First-principles data

Compound, Symmetry, Case, Functional, Remark, Result, expt.
h-BN, -, at 2 GPa, DFT-LDA, -, mean atomic volume 8 Å^3/atom, BN (P63/mmc) at ambient pressure: volume 9.04 Å³/atom (diffraction)
MgCdSe2, P-4m2, under biaxial strain of -1.5% in the (100) plane, DFT (r2SCAN), -, length of lattice vector c 11.86 Å; density ρ 4.510 g/cm³; mean nearest-neighbour (NN) spacing 2.590 Å; shortest Mg–neighbor distance in the first coordination shell 2.557 Å; longest Mg bond length in the first coordination shell 2.577 Å; out-of-plane strain normal to (100) 1.496 %, -
Li2CdSiSe2STe, Cm, -, DFT (r2SCAN), -, enthalpy of formation -0.9 eV atom⁻¹, -
W3MoRu2, P4/mmm, -, hybrid DFT (HSE06), without LO-TO splitting, maximum zone-center phonon frequency (no LO-TO splitting) 251 cm-1, -
MgCu3B, Amm2, -, hybrid DFT (HSE06), without LO-TO splitting, maximum zone-center phonon frequency (no LO-TO splitting) 516 cm-1, -
Y2Si3, Fdd2, using the Sc2Si3 cell parameters, DFT (PBEsol), -, λ 0.207; electron mean free path at room temperature 10.50 nm, -
Hg3ZnSeTe3, Pmm2, -, DFT-LDA, doubtful: it includes the strain energy of another functional's geometry, enthalpy of formation -0.2 eV atom⁻¹, -
Ni5BiTe2, I4/mmm, -, DFT-LDA, -, mean atomic volume 17 Å^3/atom, -
MgYNO, P4/mmm, -, DFT (PBEsol), -, VRH shear modulus G 114.9 GPa; Young's modulus E in the Hill approximation 277.1 GPa; c11 291.0 GPa; c12 66.69 GPa; c13 88.70 GPa, -
SnGe5Se5Te, P3m1, -, PET-OMat-S (machine-learned potential), -, minimum optical phonon frequency ω_min at the Γ point (imaginary modes negative) 29.24 cm-1, -
GaAlInB2N5, Cm, -, DFT (r2SCAN), -, density ρ 5.338 g/cm³; mean nearest-neighbour (NN) spacing 1.712 Å; a-axis length 15.49 Å; unit-cell edge length b 2.948 Å; length of lattice vector c 4.299 Å; lattice parameter β (conventional cell) 106.0 degrees, -
Ag3PS4, Pmn2_1, -, DFT (PBEsol), doubtful, static ε_r 10, -
La3Zn, P4/mmm, -, DFT (PBEsol), -, mean atomic volume 30 Å^3/atom, -
Hf2GaC, P6_3/mmc, -, MS0, -, N(E) within ~0.2 eV of E_F 0.276 states/eV per atom, -
La3SbBi2, P-3m1, -, DFT-LDA, -, enthalpy of formation -1.1 eV atom⁻¹, -
CoGe2, C2/m, -, PET-OMat-S (machine-learned potential), -, mean atomic volume 15 Å^3/atom, -